DFT results

| Compound | Symmetry | Case | Method | Result | experiment |
|---|---|---|---|---|---|
| LiLaAg2P2 | P-3m1 | - | PET-OMAD-S (machine-learned potential) | formation enthalpy -0.75 eV per atom | - |
| LaYNiCu | Amm2 | (110)-oriented surface, 8.5-Å-thick slab | LDA | density of states N(E) averaged over approximately E_F ± 0.2 eV 1.054 states/eV per atom | - |
| Ge4Sb2Te7 | R-3m | neutral Te vacancy (site 2 of 4), 52-atom cell, from the pure elements | rVV10 | E_form 1.46 eV | - |
| NaBa3BiO6 | R-3c | - | r2SCAN+D3(BJ) | computed largest E_g near the Fermi energy 2.505 eV; computed energy gap between occupied and unoccupied states 2.505 eV | - |
| bismuth indate | Pnma | (001)-oriented surface, 8.4-Å-thick slab | r2SCAN+rVV10 | ionization potential 5.49 eV | - |
| LaYAgCu | F-43m | - | PET-OMAD-S (machine-learned potential) | lowest ω_opt(Γ) (< 0 if imaginary) 67.36 cm⁻¹ | - |
| K3HfNb2O9 | P-3m1 | - | GGA-PBEsol | density of states N(E) averaged over approximately E_F ± 0.4 eV 0.388 states/eV per atom | - |
| FeTaTe3 | P21/m | - | rev-vdW-DF2 | mean interlayer distance 6.875 Å | - |
| TaPt2 | Cmcm | - | r²SCAN | lattice parameter a 8.434 Å; lattice parameter b 4.809 Å; lattice constant c 4.767 Å; D_calc 19.62 g/cm^3; mean nearest-neighbor separation 2.718 Å; minimum distance between any two atoms 2.718 Å | a = 8.403, b = 4.785, c = 4.744 Å (diffraction, on the paper's own axes) |
| Ta3Ge2 | P4/mbm | neutral C interstitial, 30-atom cell, Ge-rich | MACE-MPA-0 (machine-learned potential) | E_form 0.36 eV | - |
| PtCoCu2 | I-4m2 | - | GGA-PBEsol | density of states N(E) averaged over approximately E_F ± 0.4 eV 0.982 states/eV per atom; spin polarization around the Fermi energy -63.82 %; isotropic shear modulus μ (Hill approximation) 72.25 GPa; VRH Young's modulus 194.4 GPa; highest spin moment of any atom 1.739 Bohr magnetons; E_mix (ref. PtCu3 and PtCo3, both I4/mmm) 97.86 meV atom⁻¹ | - |
| Li2H6PtO6 | P-3 | sheet, 1 layer | r²SCAN | ionization potential 4.93 eV | - |